compound  space group  case  theory  remark  result  lab value
RbYTe2  R3m  -  PET-OMat-S (machine-learned potential)  -  atomic volume 38 Å³ per atom  -
SrCa$_5$P$_3$At$_3$  Cm  -  r2SCAN  -  atomic volume 32 Å³ per atom  -
RbFeSe$_2$  C2/c  (010)-plane biaxial strain: -0.8%  PBEsol  -  calculated band-gap energy 0.3 eV  -
CaCuRuGe2  I-4m2  -  HSE06  doubtful: it includes the strain energy of another functional's geometry  formation energy per atom -0.4 eV atom⁻¹  -
PtNiAl$_2$  I$\bar{4}$m2  -  r²SCAN+rVV10  -  formation energy per atom -0.8 eV atom⁻¹  -
Ca$_2$AuGa  Fm$\bar{3}$m  -  HSE06  -  minimum optical phonon frequency ω$_{min}$ at the Γ point (imaginary modes negative) 60.68 1/cm  -
Y4AgIn  P4/mmm  -  PBEsol  -  minimum optical phonon frequency ω$_{min}$ at the Γ point (imaginary modes negative) 60.54 1/cm; phonon contribution to the basal-plane electrical resistivity at 300 K 75.34 μΩ·cm; c-axis resistivity due to electron-phonon scattering at 300 K 262.5 μΩ·cm; λ$_{ep}$ 0.489; electron mean free path (EMFP) at 300 K 2.327 nm  -
Ti$_2$V$_3$CN$_4$  P$\bar{6}$m2  -  r2SCAN  -  calculated band-gap energy 0.0 eV  -
Ca6Se3O2  C2/m  +1% biaxial strain in the (001) plane  vdW-DF2  -  strain-induced change in total energy 1.089 meV atom⁻¹; mean in-plane normal stress in the tension-positive convention 0.465 GPa  -
In2GaN3  P-3m1  +1% biaxial strain in the (0001) plane  LDA (VWN)  -  calculated direct band gap 0.593 eV  -
Ba$_2$AgCu  P4/mmm  -  HSE06  doubtful: it includes the strain energy of another functional's geometry  formation energy per atom -0.1 eV atom⁻¹  -
GaAl$_3$As$_3$Sb  R3m  -  r2SCAN  -  calculated band-gap energy 1.0 eV  -
V$_2$Au  C2/m  [001] axis strained uniaxially by -2.4%  LDA  -  density of states within about 0.2 eV of the Fermi energy 1.023 states/eV per atom  -
Zr$_3$N  P6$_3$22  -  LDA  -  density of states within about 0.4 eV of the Fermi energy 0.767 states/eV per atom  -
Ba$_2$ZrPbO$_6$  I4/m  -  PBEsol  -  conduction-band effective mass 0.37 m_0  -
Sc2PSe  P4/mmm  -  WC+SOC  -  density of states within about 0.2 eV of the Fermi energy 0.390 states/eV per atom; avg. Fermi velocity v$_F$ 6.312 10⁵ m/s  -
NaLiS  P42/mmc  -  SCAN+rVV10  -  formation energy per atom -1.4 eV atom⁻¹  -
Ti$_6$PdPt  Pm$\bar{3}$  -  PBEsol  -  longitudinal acoustic velocity (polycrystalline average) 5.452 km/s; transverse acoustic velocity v$_T$ in polycrystalline form 2.643 km/s; Debye temperature from elastic constants 354.5 K  -
BaNiF$_6$ (barium hexafluoronickelate(IV))  R$\bar{3}$m  [1$\bar{1}$00] axis strained uniaxially by -1%  WC  -  strain-induced change in total energy 0.434 meV atom⁻¹; axial stress under uniaxial loading (tensile positive) -0.712 GPa  -
PbSbO$_2$I  Cmcm  -  r2SCAN  -  calculated band-gap energy 2.1 eV  PbSbO2I (alloy, I4/mmm): band gap = 2.48 eV (UV/Vis diffuse reflectance)
A15 V3Pt  Pm-3n  +1.5% uniaxial strain along [110], other dimensions held  CHGNet 0.3.0 (machine-learned potential)  -  minimum optical phonon frequency ω$_{min}$ at the Γ point (imaginary modes negative) 22.25 1/cm  -
wurtzite-derived Zn$_2$PN$_3$  -  [100] axis strained uniaxially by +2%  r2SCAN  without LO-TO splitting  maximum zone-center phonon frequency (no LO-TO splitting) 976 1/cm  -
CdHgZn$_2$S$_4$  R3m  -  B1WC  -  calculated direct band gap 1.577 eV  -
WOBr$_3$ (tungsten oxytribromide)  C2/m  under uniaxial strain of +2% in the [100] direction, other dimensions fixed  r²SCAN+rVV10  -  density of states within about 0.2 eV of the Fermi energy 0.891 states/eV per atom  -
CdCN$_2$ (cadmium cyanamide)  R$\bar{3}$m  -  PBEsol  -  minimum optical phonon frequency ω$_{min}$ at the Γ point (imaginary modes negative) 192.9 1/cm; one-third of the trace of the high-frequency dielectric tensor 4.564; isotropically averaged refractive index n(λ → ∞) 2.136; birefringence (n$_e$ − n$_o$) 0.735  -
BaCa$_3$Se$_4$  P4/mmm  pressure: 8 GPa  PBEsol  without LO-TO splitting  maximum zone-center phonon frequency (no LO-TO splitting) 276 1/cm  -
Nb$_2$Ru  P$\bar{3}$m1  -  PBEsol  -  density of states within about 0.2 eV of the Fermi energy 0.489 states/eV per atom; Hill-averaged shear modulus G$_H$ 97.34 GPa; E$_{Hill}$ 256.7 GPa; c$_{11}$ 356.8 GPa; c$_{12}$ 163.9 GPa; c$_{13}$ 184.7 GPa  -
Si2GeSn  R3m  at 2 GPa  WC  -  calculated band-gap energy 0.0 eV  -
Sr$_2$GeO$_4$ (strontium orthogermanate)  I4/mmm  (001)-plane biaxial strain: +1%  PET-MAD-S 1.6 (machine-learned potential)  -  strain-induced change in total energy 1.700 meV atom⁻¹; mean in-plane normal stress in the tension-positive convention 2.055 GPa  -
Al2InGa2As5  Cm  -2.4% biaxial strain in the (010) plane  r2SCAN  -  minimum optical phonon frequency ω$_{min}$ at the Γ point (imaginary modes negative) 56.03 1/cm  -
Sr$_3$Ga$_2$O$_6$  I4/mmm  -  r2SCAN  -  hole effective mass m$_h$* harmonically averaged over directions 1.120 m_0  -
ScKTe2  P-421m  -  LDA  -  minimum optical phonon frequency ω$_{min}$ at the Γ point (imaginary modes negative) -80.29 1/cm  -